Simulation summary

formula	space group	method	remark	theoretical band gap [eV]	experiment
RbCu2TaSe4	Ama2	HSE06	-	2.6	-
calcite-type FeBO3	-	HSE06	-	3.7	-
monoclinic Al2Sr3As4	C2/c	r2SCANh	-	2.0	-
orthorhombic FeLa3O6	Cmc2_1	r²SCAN	-	2.6	-
NaNdBr4	P2/c	HSE06	4f levels left out	4.8	-
orthorhombic BeTbCsSe3	Cmcm	HSE06	4f levels left out	2.9	-
tetragonal Ti3Ge2	P4/mbm	r²SCAN	-	0.0	-
LuZn3P3	P63/mmc	r²SCAN	-	0.6	-
rhombohedral Co8MnHf3	R3m	r²SCAN	-	0.0	-
orthorhombic In4BaSe7	Pmn2_1	HSE06	-	2.1	-
monoclinic SnHgAg2TeS3	Cm	HSE06	-	0.7	-
monoclinic SnGe2O6	C2/c	HSE06	-	4.2	-
LuMoO4	P-1	HSE06	-	1.9	-
Al2WO6	P-31m	G0W0 with spin-orbit coupling	-	4.1	-
monoclinic Mg3Ba2H10	C2/m	DD-r2SCANH with spin-orbit coupling	-	5.1	-
hexagonal Rh12Sr2As7	P-6	r²SCAN	-	0.0	-
rhombohedral GeSbTe3	R-3	HSE06	-	0.5	-
monoclinic CdCu2SiSeS3	Cm	r2SCANh	-	2.0	-
ilmenite-type MnGeO3	R-3	HSE06	-	3.5	-
tetragonal ZrHfO4	P-4m2	an optimally tuned hybrid with spin-orbit coupling	-	6.5	-
orthorhombic AlNaF4	Cmcm	DD-RSH-CAM	-	14.4	-
monoclinic SnHgAg2SeS3	Cm	r2SCAN+rVV10	-	0.2	-
trigonal Sr3Ge6O9N4	P3	HSE06	-	4.6	-
AgAlTeS	I212121	HSE06	-	2.0	-
monoclinic SnBa6O2	C2/m	r2SCAN+rVV10	-	0.0	-
stannite CdCu2GeS4	-	HSE06	-	1.7	CdCu2GeS4 (orthorhombic wurtzite-like, Pmn21): band gap 2.05 eV (quoted from earlier experiment)
Cs2CuNbTe4	Fddd	HSE06	-	1.4	-
Dy3GaTe2	Immm	HSE06	4f levels left out	0.0	-
tetragonal BeZn3Te4	I-42m	DD-r2SCANH with spin-orbit coupling	-	2.7	-
monoclinic Ti5Cs2O11	C2/m	r2SCANh	-	4.4	-
orthorhombic CaBr2·2H2O	Pbcn	r2SCAN+rVV10	-	5.2	-
orthorhombic Ta2Sr5O10	Cmc2_1	r2SCANh	-	4.5	-